First-principles data

Compound; Symmetry; System; measured; Functional; Volume [Å³/atom]
trigonal Nb4TaHfN6; P3m1; -; -; MACE-MPA-0 (machine-learned potential); 11.0
InGaN2; P3m1; +2% biaxial strain in the (10-10) plane; -; optB88-vdW; 14.4
M'-LuTaO4; P2/c; +1.5% uniaxial strain along [010]; unstrained LuTaO4 (P2/c): volume = 11.92 Å³/atom (diffraction); DFT (PBEsol); 11.9
β-GaInO3; -; +1.6% biaxial strain in the (001) plane; unstrained GaInO3 (P63/mmc): volume = 11.42 Å³/atom (diffraction); DFT (PBEsol); 12.6
trigonal WSSe; P-3m1; -; -; optB88-vdW; 20.0
WMoGe2Si2; Amm2; -; -; r2SCAN meta-GGA; 14.2
HfMoCN; P3m1; -; -; DFT (PBEsol); 10.9
monoclinic Nb4Ta2AsP5; Cm; +2% uniaxial strain along [010]; -; DFT (PBEsol); 15.9
tetragonal InAgSe2; I41/amd; -; InAgSe2 (I-42d): volume = 27.00 Å³/atom (diffraction); DFT-LDA; 21.5
trigonal Al5Cu; P-3m1; -1.5% uniaxial strain along [0001]; -; optB86b-vdW; 15.5
orthorhombic Ni3C; Pnma; +2.4% uniaxial strain along [001]; -; DFT (PBEsol); 9.0
Pt2NCl; P-4m2; -1.6% biaxial strain in the (001) plane; -; DFT (PBEsol); 14.8
BC8 Sn; -; -; Sn (I41/amd): volume = 27.06 Å³/atom (298 K, diffraction); DFT (PBEsol); 31.4
Pb2AsNbO6; Amm2; -; -; DFT (PBE); 16.3
monoclinic Cd2P2O7; C2/m; at 3 GPa; Cd2P2O7 (P-1) at ambient pressure: volume = 12.12 Å³/atom (292 K, diffraction); r2SCAN meta-GGA; 12.2
tetragonal TiHfPb2O6; P4mm; -; -; MACE-MPA-0 (machine-learned potential); 13.8
trigonal MgGeN2; P3m1; -; -; DFT (PBEsol); 12.0
tetragonal Zn2Ni5Fe3; P4/mmm; +0.75% biaxial strain in the (001) plane; -; DFT (PBE); 11.7
hexagonal Ga3Ti2Hf3; P63/mcm; +0.8% biaxial strain in the (0001) plane; -; DFT (PBEsol); 17.9
cubic TiO2; Fd-3m; -1.6% uniaxial strain along [001]; unstrained TiO2 (P42/mnm): volume = 10.40 Å³/atom (diffraction); Buckingham (force field); 25.5
monoclinic Ni3CoSi2; P21/m; +2.4% biaxial strain in the (001) plane; -; DFT (PBEsol); 10.8
monoclinic Ti3HfO8; Cm; +1.2% biaxial strain in the (010) plane; -; SevenNet-l3i5+D3(BJ) (machine-learned potential); 12.8
rhombohedral BiCuSe2; R-3m; -; -; DFT (PBEsol); 21.5
Pb3SnTi2O9; P4mm; -; -; DFT (PBE); 14.5